First-principles data

r2SCAN gives TiZr₂Sc₆ [#136] an electronic DOS at the Fermi energy of 1.12 per eV per atom.

r2SCAN predicts that Eu(SCN)₂ (europium(II) thiocyanate) [#15] has a cell volume per atom of 18.4 A^3/atom. In experiments on Eu(SCN)2 (C2/c), the volume is 18.84 Å³/atom (diffraction).

r2SCAN predicts that WSr₂O₅ [#15] has an energy separation between the two highest valence bands of 0.03 eV.

r2SCAN predicts that Ga₈Ir₃Er₃ [#71] has a cell volume per atom of 17.6 A^3/atom.

r2SCAN+U gives Na3FeO4 [P2/c] a valence-band separation E_v1 − E_v2 within the VBM spin channel of 0.00 eV.

r2SCAN predicts that SnCs [#142] has a principal EFG component V_zz at the Sn site of -3.92 ×10²¹ V/m² and a Sn quadrupolar asymmetry parameter η_Q of 0.56.

r2SCAN gives benitoite-type BaSi₄O₉ a ⟨q_Bader⟩(Ba) of 1.70 e, a ⟨q_Bader⟩(Si) of 3.34 e and a ⟨q_Bader⟩(O) of -1.68 e.

r2SCAN gives HoB2C2 [P4/mbm] an ε′(633 nm) of 0.35 and an Im(ε) at 633 nm of 6.5.

r2SCAN shifted to the HSE06 gap predicts that lanarkite-type Pb₂O₅Se has a n(589 nm) at 46° from the a axis of 2.04, a b-axis refractive index at 589 nm of 2.06 and a principal index of refraction at λ = 589 nm with vibration direction 21° from c of 2.12.

HSE06 predicts that ordered Rb₁.₅Li₀.₅PuO₃ [#12] has a calculated band gap E_g of 2.63 eV.

HSE06 predicts that Pd₃La₂P₄ [#115] has a calculated band gap E_g of 0.00 eV.

r2SCAN predicts that the 193Ir Mössbauer spectrum of InHfIr₂ [#139] has an Ir isomer shift relative to Ir metal of -0.18 mm/s.